Al1 In1 O3 (P6₃/mmc), neutral aluminum vacancy defect (VAl), 30 atoms/cell by PBE0 => theoretical widest gap near the Fermi level 2.574 eV, theoretical gap between filled and empty levels 1.391 eV, net spin moment of the cell 3 μB, largest spin moment on one atom 0.645 μB
Cu1 O1 Rb1 (I4/mmm), nitrogen dopant on an oxygen site (NO), x_N = 25% by GGA-PBEsol => theoretical widest gap near the Fermi level 0.466 eV, theoretical gap between filled and empty levels 0.258 eV
Cd1 Se1 Te1 Zn1 (P3m1), neutral cadmium-on-tellurium antisite (CdTe), 36 atoms/cell by HSE06 hybrid DFT => theoretical widest gap near the Fermi level 1.240 eV, theoretical gap between filled and empty levels 0.000 eV, largest spin moment on one atom 0.106 μB
calcite (CaCO₃), neutral carbon vacancy defect (VC), 30 atoms/cell by HSE06@PBE => theoretical widest gap near the Fermi level 5.321 eV, theoretical gap between filled and empty levels 5.321 eV
Al1 As3 Ga1 In2 Sb1 (Pm), neutral indium-on-antimony antisite (InSb), 32 atoms/cell by HSE06 hybrid DFT (remark: doubtful: the step to a band edge, which was taken from another method's bands, may not hold here) => theoretical widest gap near the Fermi level 0.278 eV, theoretical gap between filled and empty levels 0.278 eV
ordered W₀.₇₅Mo₀.₂₅Se₂ (Imm2) by r²SCAN0 => theoretical widest gap near the Fermi level 2.193 eV, theoretical gap between filled and empty levels 2.193 eV
O2 Si1 (C2), neutral oxygen vacancy defect (VO) (site 3 of 5), 24 atoms/cell by r²SCAN+D3(BJ) => theoretical widest gap near the Fermi level 5.485 eV, theoretical gap between filled and empty levels 5.485 eV; vs observed: undoped O2 Si1 (amorphous, fused silica): band gap = 9.0 eV (298 K)
C, P substituting for C in a sheet, 12.5% P by HSE06 hybrid DFT (remark: doubtful) => theoretical widest gap near the Fermi level 0.872 eV
As1 Ga1 In2 P2 (Imm2) by HSE06@PBE => theoretical widest gap near the Fermi level 1.429 eV, theoretical gap between filled and empty levels 1.429 eV
Al1 I1 Mg2 N2 (I4̄m2), cobalt dopant on a magnesium site (CoMg) (4-fold site), 1-in-10 replacement by HSE06 hybrid DFT => theoretical widest gap near the Fermi level 2.504 eV, theoretical gap between filled and empty levels 2.504 eV, net spin moment of the cell 3 μB, largest spin moment on one atom 2.575 μB
FeSi-type RuSi by revPBE => theoretical widest gap near the Fermi level 0.239 eV, theoretical gap between filled and empty levels 0.239 eV; vs observed: band gap = 0.31 eV (activated resistivity)
Al1 O3 Sc1 (R32), zinc dopant on an aluminum site (ZnAl), 1-in-8 replacement by r2SCAN meta-GGA => theoretical widest gap near the Fermi level 4.724 eV, theoretical gap between filled and empty levels 0.000 eV
Ge1 N8 Si3 Zn4 (P1) by GGA-PBEsol => theoretical widest gap near the Fermi level 3.065 eV, theoretical gap between filled and empty levels 3.065 eV
K1 Li1 O6 Ta2 (Pmm2) by r2SCAN meta-GGA => theoretical widest gap near the Fermi level 2.627 eV, theoretical gap between filled and empty levels 2.627 eV
Ag2ZnSiO4 (Pc), Ge substituting for Si, 1 in 4 by HSE06@PBE => theoretical widest gap near the Fermi level 1.992 eV, theoretical gap between filled and empty levels 1.992 eV
ordered Mg₀.₅Zn₀.₅Cl₂ (P4̄m2), selenium dopant on a chlorine site (SeCl) (next to 2 Zn), x_Se = 6.25% by PBE0@PBE (remark: doubtful) => theoretical widest gap near the Fermi level 2.766 eV